Computed values

HfNb2CN2 (P3m1) | SevenNet-0 (machine-learned potential) | bulk modulus 312 GPa
TiNbCl6 (Fm-3m, no. 225) | RPBE | bulk modulus 49 GPa
MgCd2Hg3S6 (P3m1, no. 156) | SevenNet-l3i5 (machine-learned potential) | bulk modulus 50 GPa
Al2PAs (P3m1) | GFN1-xTB (tight binding) | bulk modulus 68 GPa
B2 TiZn (Pm-3m, no. 221) | DFT (r2SCAN) | bulk modulus 126 GPa
LiCuS (F-43m, no. 216) | PBEsol+D3(BJ) | bulk modulus 84 GPa
NaAgSe (P4/nmm, no. 129) | DFT-PBE | bulk modulus 36 GPa
HgZn2SeTe2 (P3m1, no. 156) | PET-OMat-S (machine-learned potential) | bulk modulus 41 GPa
AgWO3 (Pm-3m, no. 221) | DFT-PBE | bulk modulus 224 GPa
GaAl2BSb4 (Pmm2, no. 25) | MACE-MPA-0 (machine-learned potential) | bulk modulus 57 GPa
WO2 (P63/mmc) | PBE+D3(BJ) | bulk modulus 110 GPa
NaLi2F3 (Immm, no. 71) | DFT-PBE | bulk modulus 55 GPa
GaAlP2 (P-4m2, no. 115) | rVV10 | bulk modulus 79 GPa
gallium nitride (GaN) (Fm-3m, no. 225), on the lattice of ScN | DFT-PBEsol | bulk modulus 88 GPa [observed: GaN (NaCl type, Fm-3m): bulk modulus = 208 GPa (bulk material, high-pressure phase, high-pressure X-ray diffraction)]
IrCo3Si4 (R3, no. 146) | GFN1-xTB (tight binding) | bulk modulus 172 GPa
PbCdSe2 (R-3m) | revPBE | bulk modulus 49 GPa
SnGe5N8 (R-3m, no. 166) | PET-OMat-S (machine-learned potential) | bulk modulus 189 GPa
Zr4SiO10 (R-3m, no. 166) | SevenNet-l3i5 (machine-learned potential) | bulk modulus 235 GPa
LiBiH6 (R-3) | AM05 | bulk modulus 10 GPa
MgHgW2O8 (P2, no. 3) | PET-OMat-S (machine-learned potential) | bulk modulus 116 GPa
zinc-blende SiGe | DFT-PBE | bulk modulus 75 GPa
In4Sb3P (P-43m, no. 215) | DFT (LDA) | bulk modulus 51 GPa
YVAl6 (Cmcm), Amm2 order with 100% unlike pairs | PET-OMAD-S (machine-learned potential) | bulk modulus 90 GPa
TiCoPtRu (Pmmm, no. 47) | MACE-MPA-0 (machine-learned potential) | bulk modulus 221 GPa
BaFe2TiO6 (R3, no. 146) | rigid-ion Morse (force field) | bulk modulus 153 GPa
SnSi4C5 (Cm, no. 8) | GFN1-xTB (tight binding) | bulk modulus 195 GPa
MgZnTe2 (P4/mmm, no. 123) | SevenNet-0 (machine-learned potential) | bulk modulus 59 GPa
InGaAlP3 (Cm, no. 8) | DFT-PBE | bulk modulus 72 GPa
PbCaF4 (R-3m, no. 166) | PET-MAD-S 1.6 (machine-learned potential) | bulk modulus 75 GPa
cubic germanium telluride | DFT-PBE | bulk modulus 49 GPa [observed: GeTe (rhombohedral, R3m): bulk modulus = 38.7 GPa (ceramic, 300 K, derived from ultrasonic sound velocities)]
InLiO (P4/mmm) | DFT-PBEsol | bulk modulus 78 GPa
rock-salt yttrium monosulfide (Fm-3m, no. 225) | DFT (LDA) | bulk modulus 114 GPa [observed: bulk modulus = 93 GPa]